Computed values

Calculations on CeSnOS2 in #129 with r²SCAN yield a cell volume per atom of 20.6 Å^3/atom.
Calculations on Ag4SiO4 in P42/n with r²SCAN yield an E_f of -1.12 eV per atom.
In experiments on RuSbS (P21/c), the density is 7.76 g/cm³ (arsenopyrite type, 298 K, X-ray density). Calculations on RuSbS in #14 with r²SCAN+rVV10 yield a crystallographic density Dx of 7.70 g cm⁻³, a formation energy with respect to competing phases of -36 meV atom⁻¹ and a cohesive energy Ec of 4.74 eV per atom.
With r²SCAN, against HSE06's band edges, we obtain for interstitial Zn in Lu3AlO6 in R-3 a donor level below the CBM of 1.79 eV, an acceptor ionization energy of 5.25 eV and a depth of the deepest CTL from the closest band edge of 1.79 eV.
Experiment gives CuTaO3 (R-3c) a band gap of 2.23 eV (powder, diffuse reflectance). With HSEsol, we obtain for CuTaO3 in #12 a computed Eg^dir of 3.00 eV, a computed electronic band gap Eg with SOC included of 2.91 eV, a crystallographic density Dx of 7.10 g cm⁻³ and a formation energy with respect to competing phases of 30 meV atom⁻¹.
Calculations on FeCu3Al6 in #156 with r²SCAN, from the Fermi surface yield a mean intraband plasma frequency of 3.50 eV.
Calculations on trirutile magnesium tantalate with HSE (remark: without LO-TO splitting) yield a highest-frequency Γ mode without LO–TO splitting of 903 1/cm.
Calculations on ZrVCo in Amm2 with r²SCAN yield an E_f of -0.15 eV per atom.
Experimentally, Al2O3 (R-3c) has a mean surface energy of 1 J/m² (from equilibrium with liquid nickel, sessile drop). With r²SCAN+rVV10, we obtain for a (01-12)-oriented surface of α-alumina in #167 a surface energy of 2.17 J/m2.
With RPBE, we obtain for a (010)-oriented surface of Pd13B2 in #2 a surface energy of 1.24 J/m2.
Calculations on neodymium indate perovskite with r²SCAN for the defects, against the other code's G0W0 band edges yield a p-type doping limit above the G0W0 VBM of 1.10 eV and an n-type dopability limit EC − EF (EC from one-shot GW) of 0.26 eV.
Experimentally, GdAlO3 (Pnma) has a density of 7.44 g/cm³ (perovskite). With r²SCAN, we obtain for orthorhombic gadolinium aluminate a crystallographic density Dx of 7.44 g cm⁻³, a formation energy with respect to competing phases of -19 meV atom⁻¹ and a cohesive energy Ec of 6.81 eV per atom.